[DFT (r2SCAN)] YCu2Si2 (No. 139), spin-orbit: if heavy: minimum over directions of the phonon-limited resistivity ρ at 300 K (r2SCAN, with SOC correction if any) = 9.57 uOhm cm, ratio of worst-direction to best-direction resistivity in r2SCAN, after any SOC correction = 1.05, ρ_ph(77 K) from Ziman's formula (r2SCAN, with any SOC correction) = 1.24 uOhm cm, temperature coefficient of the phonon-limited resistivity at 300 K (r2SCAN, with any spin-orbit correction) = 0.389 % per K, Drude momentum relaxation time of electrons at 300 K in r2SCAN, with any spin-orbit coupling correction included = 19.1 fs, Drude plasma energy at the r2SCAN level, with any correction for the spin-orbit interaction = 5.10 eV
[DFT (r2SCAN)] K4TeO5 (No. 79): bulk modulus B = 29 GPa
[r2SCAN+U] TiVO3 (No. 12): calculated band gap = 0.91 eV
[DD-r2SCANH with spin-orbit coupling] Li3Ag5Si4P8 (No. 3): lowest direct band-to-band transition energy minus band gap in DD-r2SCANH = 0.00 eV
[r2SCAN, for the best-conducting or the mean polarisation] 3R-NbS2: interband onset energy (interband ε₂ = 1, best-conducting or average polarisation) = 0.70 eV, energy of the lowest-lying plasmon mode for the most conducting or the mean polarization = 1.04 eV
[DFT (r2SCAN)] ThSi2-type YSi2 (I41/amd): volume = 19.2 Å³ per atom; vs experiment: YSi2 (P6/mmm): volume 17.53 Å³/atom (diffraction)
[DFT (r2SCAN)] Zr2Al5Si (No. 12), (10-1) surface plane: surface energy = 1.62 J/m²
[r2SCAN+U] NiNb2O6 (P21/c): volume = 11.4 Å³ per atom; vs experiment: NiNb2O6 (Pbcn): volume 11.16 Å³/atom (diffraction)